Pt3Te2 in R32 by GGA-PBEsol → atomic volume 21 Å³ per atom
tetragonal ordered Mg₀.₅Cd₀.₅GeP₂ in I-4 by r2SCAN meta-GGA → atomic volume 22 Å³ per atom
triclinic Mg₃Zn₃S₂Se₂Te₂ in P1 by GGA-PBEsol → atomic volume 25 Å³ per atom
tetragonal Rh₃Cu in P4/mmm by GGA-PBEsol → atomic volume 13 Å³ per atom
CuPt in P4/mmm by HISS → atomic volume 14 Å³ per atom
RhCu4Al5 in P4/m by PET-OMAD-S (machine-learned potential) (remark: doubtful: it relaxed to a cell whose proportions differ from the given one's by over 8%) → atomic volume 13 Å³ per atom
rhombohedral Lu₄Al₃N₇ in R3m by r2SCAN meta-GGA → atomic volume 11 Å³ per atom
D019 WIr₃ by r2SCAN meta-GGA → atomic volume 14 Å³ per atom; vs expt.: volume = 14.35 Å³/atom (diffraction)
orthorhombic Au₂NaAg₅ in Cmmm by r2SCAN meta-GGA → atomic volume 18 Å³ per atom
rhombohedral Sr₂PtSe in R-3m by vdW-DF-cx → atomic volume 29 Å³ per atom
cubic ZrPdCuSn in F-43m by GGA-PBEsol → atomic volume 17 Å³ per atom
hexagonal La₂Ni₃Ge in P-6m2, -0.5% biaxial strain parallel to (0001) by MACE-MPA-0 (machine-learned potential) → atomic volume 20 Å³ per atom